Within r²SCAN+rVV10, BaPbS₄Sr₂ (space group Imma) is found to have a formation enthalpy of -2.01 eV per atom. Ag₈AuZn₂ (space group C2/m) was studied in r2SCAN meta-GGA, where its mean Ag Bader volume equals 17.1 Å3, its mean Au Bader volume equals 20.3 Å3 and its mean Zn Bader volume equals 13.4 Å3. Within r²SCAN+SOC, C₉H₉N₃O₆ (space group P1̄) is found to have a valence-band spin splitting of 0.00 meV, a VB spin-splitting coefficient α of 0.00 eV Å, a conduction-band spin splitting Δc of 0.00 meV and a spin-splitting coefficient αCB of 0.00 eV Å. BeBr₃Cs (space group C2/m) was studied in r²SCAN+rVV10, where its mean Cs Bader volume equals 37.9 Å3, its mean Be Bader volume equals 2.1 Å3 and its mean Br Bader volume equals 39.6 Å3. Within r²SCAN+SOC, KO₈RhS₂ (space group C2/m) is found to have a valence-band spin splitting of 0.00 meV, a VB spin-splitting coefficient α of 0.00 eV Å, a conduction-band spin splitting Δc of 0.00 meV and a spin-splitting coefficient αCB of 0.00 eV Å. CuNi₄Se₈ (space group F4̄3m) was studied in r2SCAN meta-GGA, where its modulus of rigidity (G) equals 24.9 GPa, its Young's modulus E equals 66.0 GPa, its Poisson's coefficient ν equals 0.33, its ρ_calc equals 6.20 g/cm³, its B equals 63.9 GPa and its AU equals 0.10. Within r²SCAN+rVV10, hexagonal Na3Sb (space group P63/mmc) is found to have an energy above the ground-state hull of 0.0 meV/atom, an E_coh of 2.11 eV per atom, a ρ_calc of 2.75 g/cm³ and a formation enthalpy with spin-orbit coupling of -0.561 eV per atom. In experiments on it, the density is 2.69 g/cm³ (Na3As type, X-ray density) and the formation enthalpy is -197.5 kJ/mol (298 K). Within r2SCAN meta-GGA, BiIrO₈Zn₂ (space group Cmmm) is found to have a volume-specific absorption cross-section σ_abs/V of a small sphere in H₂O (400–700 nm) of 17 μm²/μm³ and a volume-specific absorption cross-section σ_abs/V of a small sphere in H₂O (700–1350 nm) of 6.5 μm²/μm³. Within r2SCAN meta-GGA, FeNi₂P (space group Pnma) is found to have a ⟨q_Bader⟩(Fe) of 0.70 e, a ⟨q_Bader⟩(Ni) of -0.03 e and a ⟨q_Bader⟩(P) of -0.63 e. Within r2SCAN meta-GGA, HfTiNb (space group C2/m) is found to have a mean Hf Bader volume of 20.4 Å3, a mean Ti Bader volume of 15.3 Å3 and a mean Nb Bader volume of 21.9 Å3. Within r2SCAN meta-GGA, AsRh₄Sn₃ (space group Pm) is found to have a L* of 77, a CIE a* of 0.00, a CIELAB b* (+ yellow, − blue) of 5 and a chroma (C*ab) of 5. Within r²SCAN+rVV10 shifted to the HSE06 gap, P₂S₆Te (space group R3) is found to have a long-wavelength refractive index of 3.00, an ε∞ of 9.01, a real part of the complex refractive index at 589 nm of 3.66, a birefringence in the long-wavelength limit of 0.378, a birefringence at a wavelength of 589 nm of 0.728 and a photon energy at which the direct absorption coefficient reaches 1 μm⁻¹ of 2.40 eV.